Computed values

- Sc$_{4}$Cu$_{2}$GaAl (R$\bar{3}$m, No. 166), Zn at the Al position, substitution level 1/4: PBEsol substitution energy E$_{sub}$ 0.18 eV
- (0 1 0)-oriented Li$_{2}$NiO$_{3}$ surface (C2/m, No. 12), thickness t = 4.2 Å: PBEsol net magnetic moment μ 0.36 μB/atom
- (0 1 0)-oriented PtGeTe surface (Pca2$_{1}$, No. 29), thickness t = 12.6 Å: HSE03 (remark: doubtful: the gap is so narrow that the bands may be crossed or inverted) theoretical band gap E$_{g}$ 0.14 eV
- M-type gadolinium tantalate: PBEsol maximum site-projected spin moment 6.871 Bohr magnetons
- HfZr$_{2}$ZnO (Cmc2$_{1}$, No. 36): HSE06 formation enthalpy -1.23 eV atom⁻¹
- InGa$_{2}$Al$_{4}$N$_{7}$ (R3m, No. 160), Se at the N position (site 5 of 7), substitution level 1/21: HSE06 theoretical largest E$_{g}$ near the Fermi energy 1.350 eV, theoretical HOMO-LUMO gap 0.000 eV
- (1 1 0)-oriented Zr$_{4}$RuRh surface (P4/mmm, No. 123), thickness t = 9.3 Å: r²SCAN+rVV10 average DOS within approximately ±0.2 eV of the Fermi level 0.875 states/eV per atom
- KMnSb (P4/nmm): PBEsol (remark: not the ground state) average DOS within approximately ±0.2 eV of the Fermi level 0.687 states/eV per atom, spin polarisation near the Fermi level -18.53 %, maximum site-projected spin moment 3.596 Bohr magnetons [expt.: ordered moment 4.1 μB (powder, for Mn, 11 K, neutron diffraction)]
- Y2ScNiZn2 (P2/m): vdW-DF-cx average DOS within approximately ±0.4 eV of the Fermi level 0.765 states/eV per atom
- PdNi4, (110) film, about 8 Å thick ({210} on the underlying cubic axes), with Fe for the outermost Ni: PBEsol average DOS within approximately ±0.2 eV of the Fermi level 1.009 states/eV per atom, spin polarisation near the Fermi level -61.05 %, maximum site-projected spin moment 3.173 Bohr magnetons
- marrite (AgPbAsS$_{3}$): HSE06 unit cell dimension a 5.999 Å, cell parameter along the b axis 12.80 Å, unit-cell edge length c 7.539 Å, volumetric mass density 5.578 g/cm3, average nearest-neighbour interatomic distance 2.403 Å, conventional-cell β 88.68 deg [expt.: a = 5.985 Å (back-reflection Weissenberg XRD, on the paper's own axes), density 5.822 g/cm³ (marrite, X-ray density)]
- InGa2Sc3N6 (Amm2): GW (G₀W₀@r²SCAN) theoretical band gap E$_{g}$ 1.23 eV
- NbS$_{2}$H, P at the S position in a sheet, substitution level 1/18: PBEsol substitution energy E$_{sub}$ 2.50 eV
- (1 1 0)-oriented ZrTaIr$_{2}$ surface (P4/mmm, No. 123), thickness t = 6.3 Å: r²SCAN+SOC average DOS within approximately ±0.2 eV of the Fermi level 0.857 states/eV per atom
- Sc$_{2}$MnPd$_{9}$ (P4/mmm, No. 123), Lu at the Sc position, substitution level 1/4: HSE06 average DOS within approximately ±0.4 eV of the Fermi level 0.501 states/eV per atom, spin polarisation near the Fermi level -10.38 %, total spin moment m$_{s}$ of the cell 9.441 Bohr magnetons, maximum site-projected spin moment 4.523 Bohr magnetons
- EuVO4, (001) film, about 11 Å thick: HSE06 net magnetic moment μ 1.00 μB/atom
- Cd$_{3}$SnS$_{4}$ (P4/mmm, No. 123), Se at the S position (next to 5 Cd and 1 Sn), substitution level 1/16: r²SCAN unit cell dimension a 3.939 Å, unit-cell edge length c 11.06 Å, average of the 6 shortest interatomic distances from the doping site 2.826 Å, change in cell volume per atom 0.815 %
- SrCaPd$_{2}$Ga$_{4}$Si$_{2}$ (C2, No. 5): r²SCAN avg. distance from Ca to its 16 NNs 3.300 Å, avg. distance from Sr to its 16 NNs 3.311 Å
- Bi$_{2}$S$_{2}$Te (R3m, No. 160), nanosheet, number of layers: 1: mTASK (remark: doubtful) valence band maximum below the vacuum level 6.46 eV
- Ti$_{2}$Pt$_{2}$NiCuAl$_{2}$ (P$\bar{4}$m2, No. 115), Ag at the Ni position, substitution level 1/4: r²SCAN substitution energy E$_{sub}$ 0.97 eV
- La2BiS (R-3m), (10-10) surface, 7.6 Å film: PET-OMat-S (machine-learned potential) E$_{surf}$ 0.81 J/m^2
- Pt2CuIn4 (R-3m): PBEsol (remark: without LO-TO splitting) highest phonon wavenumber at q = 0 (without LO–TO splitting) 220 cm^-1
- Li3LuBr6 (C2): vdW-DF-cx theoretical largest E$_{g}$ near the Fermi energy 4.411 eV, theoretical HOMO-LUMO gap 4.411 eV
- (1 1 0)-oriented MgHfIr$_{2}$ surface (P4/mmm, No. 123), thickness t = 6.8 Å: r²SCAN average nearest-neighbour interatomic distance 2.702 Å, film thickness (nucleus to nucleus) 4.930 Å, shortest interatomic distance 2.649 Å
- Ti$_{5}$TaCo$_{6}$ (Cmmm, No. 65): r²SCAN+rVV10 net magnetic moment μ 0.53 μB/atom
- ordered Hf$_{0.2}$Zr$_{0.8}$Se$_{2}$ (C2/m, No. 12): PET-OMat-S+D3(BJ) (machine-learned potential) mean atomic volume 24.4 Å^3/atom
- (11$\bar{2}$0)-oriented BaSrPdGa surface (R3m, No. 160), thickness t = 8.9 Å: PBEsol average DOS within approximately ±0.2 eV of the Fermi level 0.872 states/eV per atom
- CoIn (P6/mmm, No. 191): r²SCAN mean atomic volume 17.7 Å^3/atom
- MgYHgIn (Imm2): PBEsol mean atomic volume 22.9 Å^3/atom
- Ba$_{3}$GeO (Pnma, No. 62): r²SCAN mean atomic volume 31.1 Å^3/atom
- ZrPtSi (P6$_{3}$mc, No. 186): HSE06 average DOS within approximately ±0.4 eV of the Fermi level 0.199 states/eV per atom
- (10$\bar{1}$0)-oriented Co$_{2}$NiSi$_{3}$ surface (P$\bar{3}$m1, No. 164), thickness t = 13.5 Å: r²SCAN electron work function 4.97 eV